- NbRh$_{5}$ (space group Cmmm, orthorhombic), ε$_{biax}$ = -1.2% in the (001) plane: HISS volume 13.7 Å³/atom
- SrSe$_{2}$ (space group C2/c, monoclinic): PBE0 calculated band gap 2.21 eV
- Ag2NaTa3O9 (space group P-3m1): r²SCAN formation energy -2.43 eV/atom
- Pb$_{3}$SnSe$_{4}$ (space group R$\bar{3}$m, rhombohedral), ε$_{biax}$ = -3% in the (0001) plane: HSE06 energy relative to the unstrained cell 13.18 meV/atom, mean in-plane stress, positive in tension -2.390 GPa
- InAlSb$_{2}$ (space group P$\bar{4}$m2, tetragonal), ε$_{biax}$ = +1.6% in the (001) plane, all other strains zero: HSE06 calculated band gap 0.95 eV
- NiCo$_{4}$Pd (space group P2/m, monoclinic): PBEsol volume 11.2 Å³/atom
- CsKAg2ZrS4 (space group P2): SCAN+rVV10 (remark: doubtful) hole mass (harmonic mean over directions) 0.805 m_e
- Ti$_{6}$CSb$_{2}$ (space group P$\bar{6}$2m, hexagonal): BLYP (remark: doubtful: it includes the strain energy of another functional's geometry) formation energy -0.36 eV/atom
- Zn$_{4}$Mg$_{2}$Se$_{4}$TeS (space group Cm, monoclinic): r²SCAN lowest optical phonon at the zone centre (negative if imaginary) 45.00 cm⁻¹
- TiSiC$_{2}$ (space group P$\bar{4}$m2, tetragonal): r²SCAN volume 11.8 Å³/atom
- MgFe$_{2}$O$_{3}$ (space group C2/m, monoclinic), external pressure of 4.5 GPa: optB88-vdW (remark: not the ground state) calculated band gap 0.00 eV
- RuNi$_{2}$Al$_{3}$ (space group P4/mmm, tetragonal): sX-LDA calculated band gap 0.00 eV
- Ca$_{2}$HgP$_{2}$ (space group I4/mmm, tetragonal): PBEsol+D3 volume 25.8 Å³/atom
- Fe$_{4}$Al$_{3}$Si (space group P4/mmm, tetragonal): r²SCAN (remark: doubtful: it relaxed to a cell whose proportions differ from the given one's by over 8%) calculated band gap 0.00 eV
- BaCa5Si2O2 (space group Imm2): LDA (remark: doubtful: it includes the strain energy of another functional's geometry) energy of mixing from Ca3SiO and Ba3SiO in the Imma structure 66.64 meV/atom
- MnIrGa (space group I4mm, tetragonal): LDA (remark: not the ground state) net magnetic moment 0.40 μB/atom
- Mn3Si (space group Pm-3m): PBEsol volume 11.1 Å³/atom; vs experiment: Mn3Si (Fm-3m): volume 11.71 Å³/atom (diffraction)
- lithium tetraselenophosphate (space group Pmn2$_{1}$, orthorhombic), external pressure of 3 GPa: M06 calculated smallest direct gap 3.847 eV
- Na$_{2}$CdGeS$_{4}$ (space group I$\bar{4}$, tetragonal): MACE-MPA-0 (machine-learned potential) shear modulus (Hill average) 8.36 GPa, Young's modulus (Hill average) 22.84 GPa, elastic constant C11 54.51 GPa, elastic constant C12 24.20 GPa, elastic constant C13 27.76 GPa, elastic constant C33 25.01 GPa
- tetragonal cuprous mercuric iodide, -3% uniaxial deformation along [001]: r²SCAN energy relative to the unstrained cell 1.441 meV/atom, uniaxial stress, positive in tension -0.447 GPa
- Ba1 O7 Te2 Zn1 (space group Ama2, #40), at 2.5 GPa: DD-r²SCANH calculated smallest direct gap 4.572 eV
- LuNbAl$_{4}$ (space group F$\bar{4}$3m, cubic): PBEsol shear modulus (Hill average) 89.63 GPa, Young's modulus (Hill average) 213.7 GPa, elastic constant C11 242.8 GPa, elastic constant C12 52.30 GPa, elastic constant C44 86.07 GPa, Poisson's ratio (Hill average) 0.192
- ScNbMn2 (space group P4/mmm): PBEsol longitudinal speed of sound in a polycrystal 5.642 km/s, transverse speed of sound in a polycrystal 2.812 km/s, elastic Debye temperature 384.3 K
- LaCoH$_{6}$ (space group R$\bar{3}$m, rhombohedral), ε$_{biax}$ = -1% in the (0001) plane: r²SCAN energy relative to the unstrained cell 0.949 meV/atom, mean in-plane stress, positive in tension -1.838 GPa
- TaVGa$_{2}$ (space group Amm2, orthorhombic), ε$_{biax}$ = +1.6% in the (001) plane, all other strains zero: r²SCAN lowest optical phonon at the zone centre (negative if imaginary) 65.06 cm⁻¹
- Sn3Se4 (space group Pbam): PET-MAD-S 1.6 (machine-learned potential) (remark: doubtful: it relaxed to a cell whose proportions differ from the given one's by over 8%) lowest optical phonon at the zone centre (negative if imaginary) 24.37 cm⁻¹
- In$_{2}$C$_{3}$N$_{6}$ (space group C2/m, monoclinic): GW (G₀W₀@r²SCAN) calculated band gap 2.86 eV
- VRh (space group Cmmm, orthorhombic), ε$_{biax}$ = +1.5% in the (100) plane: r²SCAN longest distance from V to its first shell of neighbours 2.830 Å, strain normal to the (100) plane -1.345 %
- PdSnBi$_{2}$ (space group Cmmm, orthorhombic): LDA lowest optical phonon at the zone centre (negative if imaginary) 40.33 cm⁻¹
- RbAgZnSe$_{2}$ (space group Cmme, orthorhombic): HLE17 (remark: doubtful) hole mass (harmonic mean over directions) 1.114 m_e
- GaPSiS (space group P3m1, trigonal): PBEsol+D3(BJ) lowest optical phonon at the zone centre (negative if imaginary) 85.29 cm⁻¹
- rhombohedral KNbO3 (space group R3m), +2.4% biaxial strain in the (11-20) plane, other dimensions held: DD-PBE0 calculated band gap 4.25 eV